* CrMnAgO5 (space group C2/c): r2SCAN+rVV10 volume 11.6 Å³ per atom
* Bi4PdRh (space group P4/mmm): r2SCAN meta-GGA volume 24.9 Å³ per atom
* Mn2KF6 (space group Cm): r2SCAN+U volume 16.7 Å³ per atom
* GaRb2H3 (space group R3m): r2SCAN meta-GGA volume 25.1 Å³ per atom
* Co3Ca4O9 (space group P1): r2SCAN+U volume 11.3 Å³ per atom
* Hg3IBr5 (space group Cmc21): r2SCAN+rVV10 volume 32.9 Å³ per atom
* Os2SrGe2 (space group I4/mmm): r2SCAN meta-GGA volume 19.1 Å³ per atom
* PtScP (space group F-43m): r2SCAN+rVV10 volume 17.9 Å³ per atom
* β-HgS (space group F-43m): r2SCAN meta-GGA volume 26.0 Å³ per atom [experiment: volume = 25.05 Å³/atom (diffraction)]
* LaIr2SnSi (space group P4/nmm): DFT (PBE) volume 20.2 Å³ per atom
* IrFeTi2Sb2 (space group R3m): r2SCAN meta-GGA volume 18.6 Å³ per atom
* CsCoO2 (space group Cmce): r2SCAN meta-GGA volume 18.9 Å³ per atom